Computed values

Compound; Symmetry; System; experiment; Theory; Remark; Result
Co2SiO4; Fd-3m; +3% biaxial strain in the (001) plane, other dimensions held; -; DFT-PBE; doubtful: the average over energy may be far from the value at the Fermi level itself, and can even change the other way; average DOS within approximately ±0.4 eV of the Fermi level 0.617 states/eV per atom
CrN (chromium mononitride); I4/mmm; -2.4% equibiaxial strain in (100); -; DFT-PBEsol; doubtful; average DOS within approximately ±0.4 eV of the Fermi level 0.653 states/eV per atom
HfTi5Si6; Pmmm; at 20 GPa; -; DFT (r2SCAN); -; average DOS within approximately ±0.4 eV of the Fermi level 0.464 states/eV per atom
KCoF3; P4/mmm; at 1.5 GPa; KCoF3 (P4/mmm) at ambient pressure: ordered moment 3.33 μB (powder, for Co, neutron diffraction); DFT-PBEsol; -; "average DOS within approximately ±0.4 eV of the Fermi level 0.683 states/eV per atom; maximum site-projected spin moment 2.579 μ_B"
Nb5P6; P6_3/mcm; -; -; DFT-PBEsol; -; average DOS within approximately ±0.4 eV of the Fermi level 0.473 states/eV per atom
TaNbN2; P-6m2; P-6m2 order with 50% unlike pairs; -; DFT-PBEsol; -; "average DOS within approximately ±0.4 eV of the Fermi level 0.192 states/eV per atom; energy measured from that of the P-3m1 ordering with an unlike-pair fraction of 25% -0.049 meV per atom"
Nb2C (niobium subcarbide); Fd-3m; -; -; DFT-PBE; doubtful: the average over energy may be far from the value at the Fermi level itself, and can even change the other way; average DOS within approximately ±0.4 eV of the Fermi level 0.745 states/eV per atom
Mn3PtN; R-3m; +1% equibiaxial strain in (10-10); -; DFT (LDA); -; "average DOS within approximately ±0.4 eV of the Fermi level 1.275 states/eV per atom; maximum site-projected spin moment 1.862 μ_B"
HfTaMoC3; C2; -; -; DFT (r2SCAN); -; average DOS within approximately ±0.4 eV of the Fermi level 0.375 states/eV per atom
PdAu; Imma; -; -; DFT-PBEsol; doubtful; average DOS within approximately ±0.4 eV of the Fermi level 0.679 states/eV per atom
WHfMo2S8; P-6m2; -; -; rev-vdW-DF2; -; average DOS within approximately ±0.4 eV of the Fermi level 0.115 states/eV per atom
TaTi5C4Si2; P-3m1; -; -; PW91; -; average DOS within approximately ±0.4 eV of the Fermi level 0.303 states/eV per atom
TaNb2N3; Amm2; -; -; DFT-PBEsol; -; average DOS within approximately ±0.4 eV of the Fermi level 0.201 states/eV per atom
Mo3C2Si; P63/mmc; -; -; PW91; -; average DOS within approximately ±0.4 eV of the Fermi level 0.674 states/eV per atom
PdNi3; R-3m; treated as non-magnetic; -; LAK; doubtful; average DOS within approximately ±0.4 eV of the Fermi level 1.936 states/eV per atom
TaWMo2Si8; Cmm2; under 6 GPa pressure; -; DFT-PBE; -; average DOS within approximately ±0.4 eV of the Fermi level 0.233 states/eV per atom